Computed values

Compound & Space group & System & Method & Remark & Result & observed \\
\hline
orthorhombic OsTeSe & Pmn21 & at the lattice parameters of FeTeSe & HSE & - & calculated lowest direct band-gap energy E_dir 1.619 eV & - \\
rhombohedral Ba2LaNbO6 & R-3 & +1.6% equibiaxial strain in (0001), other strain components zero & HISS+SOC & - & calculated lowest direct band-gap energy E_dir 5.339 eV & - \\
triclinic zinc metatitanate & P-1 & +2% equibiaxial strain in (001), other strain components zero & HSE & - & calculated lowest direct band-gap energy E_dir 4.991 eV & unstrained ZnTiO3 (R-3): band gap 3.1 eV \\
NaICl2 & P63/mmc & - & GGA-PBEsol & - & calculated lowest direct band-gap energy E_dir 1.312 eV & - \\
monoclinic barium calcium tungsten oxide & C2/m & under uniaxial strain of -1% in the [001] direction & rMGGAC & - & calculated lowest direct band-gap energy E_dir 3.528 eV & unstrained Ba2CaWO6 (I4/m): optical gap 3.6 eV (at room temperature, from the onset of optical absorption) \\
cubic strontium dichloride & - & under uniaxial strain of -2.4% in the [110] direction & HSE06+D3 & - & calculated lowest direct band-gap energy E_dir 6.818 eV; E(ε) − E(0) 1.747 meV per atom; σ (uniaxial, tension positive) -0.741 GPa & unstrained SrCl2 (Fm-3m): band gap 7.5 eV (Cl K and L2) \\
monoclinic Ca2ZrSnN4 & P2/m & at 6 GPa & GGA-PBEsol & - & calculated lowest direct band-gap energy E_dir 1.077 eV & - \\
In3AlN4 & R3m & - & r2SCAN+rVV10 & - & calculated lowest direct band-gap energy E_dir 0.451 eV & - \\
Na2LiTaS4 & P-42m & -2% uniaxial strain along [100] & HSE & - & calculated lowest direct band-gap energy E_dir 4.309 eV; E(ε) − E(0) 1.195 meV per atom; σ (uniaxial, tension positive) -0.534 GPa & - \\
cubic dicopper sulfide & Pn-3m & - & r2SCAN0 & - & calculated lowest direct band-gap energy E_dir 3.604 eV & Cu2S (monoclinic low chalcocite, P21/c): smallest direct gap 1.28 eV (nanostructure, film, UV-visible reflectance) \\
triclinic BiSb3Nb4O16 & P1 & - & GGA-PBEsol & doubtful: the cell isn't fully relaxed & calculated lowest direct band-gap energy E_dir 2.254 eV & - \\
chalcopyrite cadmium silicon diarsenide & - & biaxially strained by +1% in the (100) plane & HISS & - & calculated lowest direct band-gap energy E_dir 1.902 eV; E(ε) − E(0) 1.639 meV per atom; half-trace of the in-plane stress tensor (compression negative) 1.101 GPa & unstrained CdSiAs2 (chalcopyrite, I-42d): band gap 1.6 eV (298 K) \\